Calculated properties

[TPSS] AuNi (R-3m): formation energy = 0.2 eV atom⁻¹
[PET-MAD-S 1.6 (machine-learned potential)] BiYBa (I4/mmm): bulk modulus B0 = 34 GPa
[optB86b-vdW] AuFe4Hf5 (P4/mmm) (remark: doubtful: it includes the strain energy of another functional's geometry): formation energy = -0.4 eV atom⁻¹
[GGA-PBEsol] tetragonal CsO2, -1.2% equibiaxial strain in (001): V/N = 22 A^3/atom; vs expt.: unstrained CsO2 (I4/mmm): volume = 24.55 Å³/atom (diffraction)
[PBE0] TlLi2AsI6 (R-3): calculated band gap = 3.3 eV
[PET-OMat-S (machine-learned potential)] MgCd2Zn3Te6 (Cm), -1.5% biaxial strain in the (010) plane: V/N = 32 A^3/atom
[GLLB-SC] TaAuBr6 (R-3): electron effective mass m* = 0.69 mₑ
[HSE] CdZnTe2 (Pna21): calculated band gap = 1.8 eV
[SevenNet-0 (machine-learned potential)] V2Hf3C3N2 (I4/mmm) (remark: without LO-TO splitting): highest phonon wavenumber at q = 0 (without LO–TO splitting) = 711 cm^-1
[HSE] Zr27O49 (P3m1), -0.8% equibiaxial strain in (11-20): calculated smallest valence-to-conduction band gap at the same k-point = 0.770 eV
[OFR2] Pt4Ti2HfSb4 (C2) (remark: doubtful: it includes the strain energy of another functional's geometry): energy per atom referenced to the I-42m atomic arrangement = -3.551 meV atom⁻¹
[GGA-PBEsol] FrK2AgAu2As2 (C2/m): 193 nm extinction coefficient = 1.194